- Mg3LuTi2N3O3 (C2/m): SevenNet-0 (machine-learned potential) atomic volume 10 A^3/atom
- Sb2O2Te (I4/mmm): HSE06 hybrid DFT atomic volume 18 A^3/atom
- Ga3NAs2 (I-4m2), -0.8% biaxial strain in the (001) plane: DFT-LDA atomic volume 18 A^3/atom
- Nb5Sb (Cmmm): r2SCAN meta-GGA atomic volume 18 A^3/atom
- Cs3SO4F (P-43m): PBEsol+D3 atomic volume 22 A^3/atom
- CaZn2O3 (P3m1), at 12 GPa: GGA-PBEsol atomic volume 12 A^3/atom
- AsOF (Cc), +3% biaxial strain in the (100) plane: HSE06+D3 atomic volume 18 A^3/atom
- MnCo2Al3 (P4/mmm): HSE06 hybrid DFT (remark: doubtful) atomic volume 13 A^3/atom
- Ge6S3Se2Te (Cm), +1.2% biaxial strain in the (001) plane: GGA-PBEsol atomic volume 22 A^3/atom
- L10 NiFe (P4/mmm), +1.5% uniaxial strain along [110]: GGA-PBEsol atomic volume 11 A^3/atom; vs measured: unstrained NiFe (P4/mmm): volume 11.49 Å³/atom (diffraction)
- CsCd4Bi3 (P4/mmm): PET-MAD-S 1.6 (machine-learned potential) atomic volume 34 A^3/atom
- NiPtBi3 (P2_1/m): r2SCAN meta-GGA atomic volume 24 A^3/atom
- aluminum tetraoxycarbide (Cmc2_1): LAK atomic volume 12 A^3/atom; vs measured: volume 12.46 Å³/atom (diffraction)
- Pd2B (P6_3/mmc): r²SCAN-L atomic volume 13 A^3/atom; vs measured: Pd2B (Pnnm): volume 12.47 Å³/atom (diffraction)
- Ni2W2Si3Ge (P4mm): GGA-PBEsol atomic volume 13 A^3/atom
- TiMo (Fd-3m): GGA-PBEsol atomic volume 15 A^3/atom
- Cr7Ni (Im-3m): PET-OMat-S (machine-learned potential) atomic volume 11 A^3/atom
- ZrRh6Au2 (Immm): GGA-PBEsol atomic volume 15 A^3/atom
- Ba2Al2O5 (P4/mmm), at 20 GPa: HSE06 hybrid DFT atomic volume 12 A^3/atom
- RbIBr6 (P-1): r2SCAN meta-GGA atomic volume 39 A^3/atom
- CaMgGa4 (P6/mmm): PET-OMAD-S (machine-learned potential) atomic volume 19 A^3/atom
- Pd2Au3NiIn3 (P-62m), at 5 GPa: PET-OMat-S (machine-learned potential) atomic volume 17 A^3/atom
- GeSnO4 (C2), at 2.5 GPa: GGA-PBEsol atomic volume 14 A^3/atom
- CdSn2O2Br2 (C2/m): DFT-LDA atomic volume 21 A^3/atom